First-principles data

Measurements on AgBr (Fm-3m) find a band gap of 2.7 eV (indirect). PBEsol predicts that bromargyrite (silver bromide) has a calculated bandgap of 0.50 eV.
HSE06@PBE gives BaSr2MgSi2O8 (P-3m1) a calculated bandgap of 6.49 eV.
PBEsol predicts that ordered InAs0.75Sb0.25 (Amm2) ((001) in-plane biaxial strain of -1.5%) has a calculated bandgap of 0.00 eV.
LDA predicts that NaTaN2 (R-3m) has a calculated bandgap of 1.24 eV.
HSE06 gives a sheet of WMoS4 (-1.5% uniaxial strain in its plane, at right angles to a shortest lattice vector) a calculated bandgap of 2.28 eV.
GLLB-SC gives TiSi2C3 (P3m1) (-4.5% biaxial strain in (0001), no Poisson relaxation) a calculated bandgap of 1.75 eV.
Experiment gives Si0.5Ge0.5 (alloy, amorphous) an optical gap of 1.45 eV (film, hydrogenated a-Si,Ge:H, about 50 at.% Ge, glow discharge, Tauc plot). LDA predicts that ordered Si0.5Ge0.5 (R-3m) (under uniaxial strain of +1.5% in the [0001] direction) has a calculated bandgap of 0.18 eV.
LDA gives Ga2Al2SbAs3 (R3m) ((11-20) in-plane biaxial strain of +3%) a calculated bandgap of 0.00 eV.
r²SCAN predicts that KLaNbRuO6 (F-43m) (ε = +3% along [111], all other strain components zero) has a calculated bandgap of 0.00 eV.
As measured, unstrained NaI (Fm-3m) has a band gap of 5.8 eV. PBEsol predicts that sodium iodide (NaI) (Fm-3m) ((110) in-plane biaxial strain of +2.4%) has a calculated bandgap of 3.43 eV.
AM05 gives Tl2LiFeF6 (thallium lithium iron fluoride) (P-3m1) a calculated bandgap of 1.31 eV.
In the lab, AlN (P63mc) shows a band gap of 6.2 eV (wurtzite, 298 K). r²SCAN predicts that wurtzite AlN (P63mc) has a calculated bandgap of 4.93 eV.
HSE06@PBE gives a sheet of MoSSe (+1.6% uniaxial strain in its plane, at right angles to a shortest lattice vector, other dimensions held) a calculated bandgap of 2.16 eV.
PBE gives LuAlTa2O8 (lutetium aluminum tantalum oxide) (P2) (at the lattice parameters of LuScTa2O8) a calculated bandgap of 3.42 eV.
GW (G₀W₀@PBE) predicts that CaB2SnO6 (R-3) (under 12 GPa pressure) has a calculated bandgap of 7.04 eV.
SCAN predicts that In2Al4Sb3As3 (Cm) has a calculated bandgap of 0.51 eV.
Experimentally, ZnSnO3 (R3c) has a band gap of 3.4 eV. PBEsol gives zinc metastannate (ZnSnO3) (R3c) a calculated bandgap of 0.79 eV.
PBEsol predicts that Cd4Se2STe (Pmm2) (under uniaxial strain of -1.5% in the [100] direction) has a calculated bandgap of 0.22 eV.
rev-vdW-DF2 predicts that SnGeSSe (Pm) (+1.5% shear strain between [010] and [100]) has a calculated bandgap of 0.58 eV.
Measurements on GaSb (F-43m) find a band gap of 0.7 eV (zincblende, 300 K). rSCAN gives zinc-blende gallium antimonide (F-43m) a calculated bandgap of 0.37 eV.
HSE06 predicts that InGa2N3 (indium gallium nitride) (P63mc) has a calculated bandgap of 1.56 eV.
HSE06 gives a sheet of InCl3 a calculated bandgap of 5.49 eV.
vdW-DF2 predicts that Ga4TeSeS2 (P3m1) (+1.6% biaxial strain in (0001), no Poisson relaxation) has a calculated bandgap of 0.22 eV.
In the lab, unstrained Cu2O (Pn-3m) shows a band gap of 2.1 eV (298 K). GW (G₀W₀@PBE) gives Cu2O (Pn-3m) (-1.5% uniaxial strain along [111]) a calculated bandgap of 1.24 eV.